Computed values

| Compound | Space group | Case | Method | Remark | Atomic volume [Å³/atom] | experimental value |
|---|---|---|---|---|---|---|
| CoFe2Ni3 | P2/m | - | r2SCAN meta-GGA | - | 11.0 | - |
| AsF5N2 | Immm | - | PET-MAD-S 1.6+D3(BJ) (machine-learned potential) | - | 15.3 | - |
| InAl2B2Sb4P | Imm2 | - | r2SCAN meta-GGA | - | 23.8 | - |
| uranium sesquinitride (U2N3) | P-3m1 | - | PET-OMat-S (machine-learned potential) | - | 13.6 | volume = 13.82 Å³/atom (diffraction) |
| C4TaTiV2 | P2/m | - | BEEF-vdW | - | 9.9 | - |
| Ba2Pt3CuSn4 | P-4m2 | at 1.5 GPa | DFT (PBEsol) | - | 23.1 | - |
| GeHfO8Sn2 | Cmmm | - | MACE-MPA-0 (machine-learned potential) | - | 11.9 | - |
| Sc6IrCo5 | Cmmm | +3% uniaxial strain along [001] | r2SCAN meta-GGA | doubtful | 15.9 | - |
| BeCd6S3Te4 | R3m | at 2 GPa | DFT (PBEsol) | - | 27.2 | - |
| As3GeZr2 | P-4m2 | - | r2SCAN+rVV10 | - | 18.9 | - |
| As4Au3Ca2 | P4mm | - | r2SCAN meta-GGA | - | 21.4 | - |
| As2Cr3O2Pb2 | I-4m2 | -2% biaxial strain in the (001) plane | HSE06 hybrid DFT | doubtful | 17.4 | - |
| Ni7Ti | P-6m2 | - | MS-B86bl | - | 11.0 | - |
| In2Os | Fddd | - | DFT (PBEsol) | - | 18.1 | - |
| AgCu2S4Sb | I-42m | - | r2SCAN meta-GGA | - | 20.8 | - |
| ordered Ni3Si0.5Ge0.5 | R-3m | - | DFT (PBEsol) | - | 10.7 | - |
| Ag2S2Sr | I4_1/amd | -0.75% uniaxial strain along [100] | SevenNet-0 (machine-learned potential) | - | 24.5 | - |
| Au4Ba2GaGe3 | P-4m2 | - | r2SCAN meta-GGA | - | 22.7 | - |
| PtAuSn6 | R-3 | - | r2SCAN meta-GGA | - | 25.0 | - |
| In3Al2P3Sb2 | Imm2 | - | mBEEF | - | 26.8 | - |
| K2ZrBr5Cl | I4mm | - | PET-OMAD-S (machine-learned potential) | - | 31.6 | - |
| MoNb3Ru2 | P4/mmm | -2% biaxial strain in the (001) plane | r2SCAN meta-GGA | - | 15.7 | - |
| HfO8Si2Zr | P-42m | - | HSE06 hybrid DFT | - | 10.2 | - |
| Au3PdSn6 | P3m1 | -2.4% biaxial strain in the (0001) plane | DFT (PBEsol) | - | 22.6 | - |
| C2H8ClNOGe | P-1 | at 4.5 GPa | PET-OMat-S+D3(BJ) (machine-learned potential) | - | 8.6 | - |
| YbLa2O4I | P4/mmm | +3% biaxial strain in the (001) plane | HSE06 hybrid DFT | - | 20.3 | - |
| C12H10Cl2ZnN2O4 | P-1 | - | r2SCAN+D3(BJ) | - | 10.3 | - |
| Mg3O6Sc2 | R3m | - | r2SCAN meta-GGA | - | 12.2 | - |
| Ge5NbSiTi2 | C2 | at 2 GPa | DFT (PBEsol) | - | 15.1 | - |
| AgAuBa2In | Imm2 | - | PET-MAD-S 1.6 (machine-learned potential) | - | 31.1 | - |
| HgS3TeZn3 | R3m | +1.6% biaxial strain in the (0001) plane | r2SCAN meta-GGA | - | 23.5 | - |
| S4Se4TaW3 | Imm2 | - | r2SCAN+D3(BJ) | - | 19.6 | - |